compound	symmetry	method	volume [Å³ per atom]	experiment
Sr2NbO4	I4/mmm, No. 139	r2SCAN	14.6	-
Ba3CrO6	Cmc2_1, No. 36	r2SCAN	20.2	-
NaYP2O7	P2_1, No. 4	r2SCAN	13.9	-
CaGeO3 wollastonite	-	r2SCAN	14.5	volume 14.31 Å³/atom (diffraction)
W2MoSe6	P-6m2	r²SCAN+rVV10	21.3	-
BaZn2Si2O7	Cmcm, No. 63	r2SCAN	14.0	BaZn2Si2O7 (Cmc21): volume 13.93 Å³/atom (diffraction)
FeNbF6	P-1, No. 2	r²SCAN+U	14.3	volume 14.52 Å³/atom (diffraction)
ordered InSe0.5S0.5	P3m1, No. 156	r²SCAN+rVV10	32.2	-
Li4TaO4	I4/m, No. 87	r2SCAN	10.6	-
Sr2Al(CO3)F5	P21/c	r2SCAN	12.8	volume 12.85 Å³/atom (diffraction)
Cr3Se3S	Cm, No. 8	r2SCAN	19.4	-
HgZn2Te3	Cc, No. 9	r²SCAN+rVV10	30.1	-
KTlO	C2/m	r²SCAN+rVV10	22.7	volume 23.41 Å³/atom (diffraction)
Cu8Fe2O5(PO4)4	C2	r²SCAN+U	11.8	-
SnNbF7	P2_1/m, No. 11	r²SCAN+rVV10	13.2	-
SrTe3O8	P4_2/m, No. 84	r2SCAN	13.3	volume 13.15 Å³/atom (295 K, diffraction)
Gd3InO6	R-3, No. 148	r2SCAN	15.1	-
Cu2SnSe2S	Cmc2_1, No. 36	r2SCAN	22.2	-
TlAuCl4	C2/c, No. 15	r²SCAN+rVV10	27.1	volume 28.26 Å³/atom (diffraction)
Cd2Zn2Te3Se	C2, No. 5	r²SCAN+rVV10	29.6	-
UCo	I2_13, No. 199	r2SCAN	15.3	volume 16.05 Å³/atom (diffraction)
BaMn(SeO4)2	R-3, No. 148	r²SCAN+U	14.2	-
Sc6MoO12	R-3, No. 148	r2SCAN	11.3	-
Na3SbO4	P2/c, No. 13	r2SCAN	12.1	volume 12.21 Å³/atom (diffraction)